Simulation summary

According to GGA-PBEsol, rhombohedral AlAs2In6P5 (space group R3m, no. 160) has a volume of 25.4 Å³/atom. At the rigid-ion Morse (force field) level, monoclinic ordered Sn0.25Si0.75O2 (space group C2, no. 5) shows a volume of 14.8 Å³/atom. At the revPBE level, hexagonal AlPt (space group P-6m2, no. 187) shows a volume of 15.5 Å³/atom. At the GGA-PBEsol level, InScSi2O7 (space group C2) shows a volume of 11.7 Å³/atom. According to GGA-PBE, W has a volume of 16.0 Å³/atom. As measured, it has a volume of 15.85 Å³/atom (diffraction). According to GGA-PBEsol, rhombohedral Co3PtSi4 (space group R3, no. 146) has a volume of 11.5 Å³/atom. According to GGA-PBEsol, hexagonal BaFe2S4 (space group P6_322, no. 182) (-2% uniaxial strain along [11-20]) has a volume of 24.4 Å³/atom. According to GGA-PBEsol, VRuNb2O8 (space group Immm) (remark: doubtful) has a volume of 10.9 Å³/atom.